{"formula": "BaMg2As2", "sg": "Fddd", "xc": "WC", "calculated energy band gap [eV]": 0.8}
{"formula": "nitrogen", "sg": "C2/c", "xc": "revPBE0", "calculated smallest direct gap [eV]": 10.56, "experiment": "N2 (Pa-3): optical gap = 8.5 eV (film, 6 K, VUV absorption)"}
{"formula": "AuCs₃SSe", "sg": "R3c", "xc": "PET-OMAD-S (machine-learned potential)", "Voigt–Reuss–Hill shear modulus [GPa]": 5.29, "Hill Young's modulus E_H [GPa]": 14.31, "elastic tensor component C11 [GPa]": 22.85, "elastic tensor component C12 [GPa]": 13.49, "elastic tensor component C13 [GPa]": 11.67, "elastic tensor component C33 [GPa]": 25.38}
{"formula": "Be₂Cd₂S₃Se", "sg": "R3m", "xc": "PET-OMat-S+D3(BJ) (machine-learned potential)", "compression modulus [GPa]": 67}
{"formula": "AgBr₄Cu₃", "sg": "P4̄3m", "xc": "r²SCAN", "mean atomic volume [Å³/atom]": 24}
{"formula": "Hg3SSe2", "sg": "P3m1", "case": "-0.8% uniaxial strain along [11-20]", "xc": "GGA-PBEsol", "remark": "without LO-TO splitting", "highest Γ-point phonon frequency [1/cm]": 265}
{"formula": "AlGa₂In₂N₅", "sg": "R3m", "xc": "GFN1-xTB (tight binding)", "Voigt–Reuss–Hill shear modulus [GPa]": 40.79, "Hill Young's modulus E_H [GPa]": 106.0, "elastic tensor component C11 [GPa]": 145.8, "elastic tensor component C12 [GPa]": 59.68, "elastic tensor component C13 [GPa]": 54.43, "elastic tensor component C33 [GPa]": 161.8}
{"formula": "Cu₂Sc₃Zn", "sg": "P4/mmm", "xc": "GGA-PBEsol", "mean atomic volume [Å³/atom]": 17}